Calculated properties

Compound & Space group & Functional & Remark & Result & experimental value \\
\hline
cubic Mg$_4$SiGeO$_8$ & No. 216 & LDA & - & direction-averaged optical dielectric constant 3.171; n$_∞$ (orientational average) 1.781; signed birefringence (n$_ε$ − n$_ω$) 0.000 & - \\
hexagonal CaCu$_2$Al & No. 194 & r²SCAN & - & calculated density 4.195 g cm⁻³; avg. NN distance r$_{NN}$ 2.564 Å; lattice parameter along the a axis 4.220 Å; c-axis length 9.964 Å; mean distance between the calcium site and the 14 closest atoms 3.286 Å & - \\
PdNi5 & P-6m2 & PET-OMat-S (machine-learned potential) & - & B$_0$ 192 GPa & - \\
Ba3Sr & Fm-3m & r²SCAN & - & calculated electronic band gap 0.0 eV & - \\
rhombohedral Ga$_2$SnI$_6$ & No. 146 & HSE06+D3 & - & lattice parameter along the a axis 7.469 Å; c-axis length 23.97 Å; calculated density 4.386 g cm⁻³; avg. NN distance r$_{NN}$ 2.634 Å; mean bond length at the Ga site for 4-fold coordination 2.560 Å & - \\
tetragonal ScTaAg$_8$ & No. 83 & r²SCAN+SOC & - & N(E) within ~0.2 eV of E$_F$ 0.331 states/eV per atom & - \\
SrMg2Ag3 & P6/mmm & MACE-MPA-0 (machine-learned potential) & without LO-TO splitting & ω$_{max}$(Γ) 224 cm^-1 & - \\
Ru3AgNi2 & P3m1 & BEEF-vdW & - & N(E) within ~0.2 eV of E$_F$ 1.158 states/eV per atom; spin polarization near E$_F$ -41.18 %; largest on-site spin moment 0.504 μB & - \\
In2Al3AsP4 & R3m & r²SCAN & - & calculated minimum direct energy gap 2.096 eV & - \\
monoclinic RbKAgP & No. 11 & PBEsol & - & B$_0$ 24 GPa & - \\
rhombohedral GaS & No. 166 & rev-vdW-DF2 & doubtful: two programs disagree under rev-vdW-DF2 & c-axis κ$_{lat}$ at room temperature 2.305 W/(m K) & GaS (P63/mmc): thermal conductivity = 10 W/(m K) (single crystal, in the basal plane, 295 K, steady-state heat flow) \\
hexagonal Ta$_2$AlB & No. 194 & r²SCAN & - & phonon-limited basal-plane resistivity at room temperature 11.77 μΩ-cm; e-ph resistivity at room temperature (I ∥ c) 13.22 μΩ-cm; electron-phonon coupling constant λ 0.201; average distance an electron travels between collisions at room temperature 16.61 nm & - \\